Simulation summary

As measured, SnTe (Fm-3m) has a band gap of 0.18 eV. cubic SnTe was studied in HSE03 (remark: doubtful: the gap is so narrow that the bands may be crossed or inverted), where its theoretical lowest direct bandgap equals 0.130 eV. Within revPBE+D3(BJ), GaAl4BN6 (No. 8) (remark: doubtful: it includes the strain energy of another functional's geometry) is found to have a formation energy from the elements of -1.04 eV atom⁻¹. Co3Ge2Se2 (No. 166) was studied in DFT (PBE), where its electronic density of states near the Fermi level (within about 0.2 eV) equals 0.649 states/eV per atom. As measured, Al0.40Ga0.60As (alloy, F-43m) has a band gap of 1.92 eV (film, 296 K, band-edge photoluminescence peak energy, composition by AES). Ga3Al2As5 (No. 160) was studied in hybrid DFT (HSE06), where its theoretical lowest direct bandgap equals 1.777 eV. MoVTe4 (No. 187) was studied in DFT (PBEsol), where its net magnetization equals 0.14 Bohr magnetons per atom. Within PW91, CdAs2 (No. 98) (biaxial ε_∥ = +1%, (001) plane) is found to have a lowest Γ-point phonon frequency excluding acoustic modes (imaginary reported as negative) of 48.09 1/cm. InScAl2O6 (No. 14) (biaxial ε_∥ = -0.5%, (001) plane) was studied in DFT (r2SCAN), where its atomic volume equals 10.8 Å^3/atom. Within DFT-LDA, Ti3Fe6Sn2C (P-3m1) (remark: doubtful: it includes the strain energy of another functional's geometry) is found to have a formation energy from the elements of -0.11 eV atom⁻¹. Within PBE+U, Pb3Ta2O8 (No. 5) (remark: doubtful: it relaxed to a cell whose proportions differ from the given one's by over 8%) is found to have an atomic volume of 17.0 Å^3/atom. Within PET-OMat-S (machine-learned potential), InGa3Sb4 (No. 160) is found to have a Hill shear modulus of 23.26 GPa, a VRH-averaged elastic modulus E of 58.39 GPa, a C11 of 73.30 GPa, a C12 of 24.47 GPa, a C13 of 19.77 GPa and a C33 of 83.43 GPa. cubic perovskite BaTiO3 (biaxial ε_∥ = -1%, (111) plane) was studied in DFT (PBEsol), where its strain energy equals 3.157 meV/atom and its average in-plane stress (tensile positive) equals -4.199 GPa. Within DFT (PBEsol), NbTi3O8 (No. 21) is found to have a largest single-site spin moment (m_max) of 0.001 Bohr magnetons. Within DFT-LDA, Pt2SSe3 (No. 156) is found to have a formation energy from the elements of -0.45 eV atom⁻¹. Li2TaNbO6 (R3) was studied in HSE06@PBE, where its theoretical lowest direct bandgap equals 5.508 eV. Within RPBE, IrCoSi4 (No. 166) is found to have a theoretical bandgap energy of 0.00 eV. Within SCAN, MgAl2 (No. 227) (biaxial ε_∥ = -0.75%, (001) plane) is found to have an atomic volume of 18.4 Å^3/atom. Tl3AsSe2S (No. 8) was studied in DFT (PBE), where its electron effective mass equals 0.36 mₑ. MgCdSn2O6 (No. 146) ((10-10) in-plane biaxial strain of +1.5%, no out-of-plane cell relaxation) was studied in HSE06@PBE, where its theoretical lowest direct bandgap equals 3.252 eV. Experimentally, TiSi2 (Fddd) at ambient pressure has a band gap of 0 eV (a metal, no gap). Within DFT (r2SCAN), C54-TiSi2 (pressurized to 1.5 GPa) is found to have a theoretical bandgap energy of 0.00 eV. Within rev-vdW-DF2, MgGeO2 (P4mm) (at 6 GPa) is found to have a dilatation ΔV/V of -14.64 %. Sr2CaZr2O7 (No. 107) was studied in vdW-DF-cx, where its direction-averaged hole mass m_h (harmonic mean) equals 1.367 mₑ. Mo2Nb4C3N3 (P3m1) was studied in MACE-MPA-0 (machine-learned potential), where its lowest Γ-point phonon frequency excluding acoustic modes (imaginary reported as negative) equals -28.76 1/cm. Ni2Cu3Al2 (No. 160) was studied in PET-OMat-S (machine-learned potential), where its lowest Γ-point phonon frequency excluding acoustic modes (imaginary reported as negative) equals 58.93 1/cm. Within PET-MAD-S 1.6 (machine-learned potential), Cs2SiTe4 (No. 2) (remark: without LO-TO splitting) is found to have a highest phonon wavenumber at q = 0 (without LO–TO splitting) of 407 1/cm. Within GFN1-xTB (tight binding), hcp Cu (biaxial ε_∥ = +1.2%, (11-20) plane) is found to have a strain energy of 1.108 meV/atom and an average in-plane stress (tensile positive) of 1.004 GPa. MnFe6Pt2Pd (P4mm) (+0.5% uniaxial strain along [001]) was studied in DFT (PBEsol), where its atomic volume equals 12.3 Å^3/atom. AuGaGeSe4 (No. 82) was studied in DFT (PBE), where its cell parameter a equals 5.775 Å, its c equals 10.87 Å, its volumetric mass density equals 6.003 g/cm3, its mean nearest-neighbour (NN) spacing equals 2.461 Å, its shortest Ga–neighbor distance in the first coordination shell equals 2.470 Å and its distance from Ga to its farthest first-shell neighbor equals 2.470 Å. Co2NCl (P3m1) (on the lattice of Co2NBr) was studied in DFT (r2SCAN), where its net magnetization equals 1.00 Bohr magnetons per atom. Li2ZnAl (No. 225) was studied in PET-MAD-S 1.6 (machine-learned potential), where its formation energy from the elements equals -0.10 eV atom⁻¹. In the lab, unstrained MoSe2 (P63/mmc) shows a smallest direct gap of 1.57 eV (300 K, A exciton transition energy, exciton binding not added). 3R-MoSe2 (biaxial ε_∥ = +0.75%, (0001) plane) was studied in r2SCAN0, where its theoretical lowest direct bandgap equals 2.615 eV. Within DFT (PBEsol), NbSiC2 (No. 186) is found to have a formation energy from the elements of 0.13 eV atom⁻¹. Co3Ni3P2As4 (No. 8) was studied in MACE-MPA-0 (machine-learned potential), where its lowest Γ-point phonon frequency excluding acoustic modes (imaginary reported as negative) equals 78.17 1/cm.